Computed values

According to r2SCAN meta-GGA, tetragonal TlNi$_{11}$Nb$_{3}$Sb$_{2}$ (P4/mmm) has a volume of 15 Å³/atom.

At the r2SCAN meta-GGA level, orthorhombic MgK$_{2}$Te$_{2}$ (Ibam) shows a volume of 38 Å³/atom.

According to r2SCAN+U, monoclinic Mn$_{11}$Na$_{4}$O$_{24}$ (C2/m) has a volume of 12 Å³/atom.

According to DFT-LDA, trigonal Sn$_{8}$Cu$_{7}$Cs (P$\bar{3}$m1) has a volume of 21 Å³/atom.

According to r2SCAN meta-GGA, β-Y$_{2}$Si$_{2}$O$_{7}$ has a volume of 13 Å³/atom. Measurements on it find a volume of 12.91 Å³/atom (100 K, diffraction).

At the r2SCAN meta-GGA level, tetragonal Bi$_{2}$MgLa$_{4}$ (I$\bar{4}$2d) shows a volume of 35 Å³/atom.

According to r2SCAN meta-GGA, tetragonal Ga$_{8}$Hg$_{14}$CuAg$_{8}$GdS$_{32}$ (P$\bar{4}$) has a volume of 24 Å³/atom.

At the r2SCANh level, tetragonal AgAc$_{2}$LiO$_{4}$ (P4/mmm) shows a volume of 16 Å³/atom.

At the r2SCAN meta-GGA level, La4Ti3O12 (R-3) shows a volume of 12 Å³/atom. Experiment gives it a volume of 12.33 Å³/atom (diffraction).

According to r2SCAN meta-GGA, tetragonal Al$_{2}$AsP (P$\bar{4}$m2) has a volume of 22 Å³/atom.

At the HSE06 hybrid DFT level, monoclinic ZnCu$_{10}$NiGe$_{4}$ (P2$_{1}$/m) shows a volume of 13 Å³/atom.

According to r2SCAN+rVV10, monoclinic OsSiTe (P2$_{1}$/c) has a volume of 19 Å³/atom.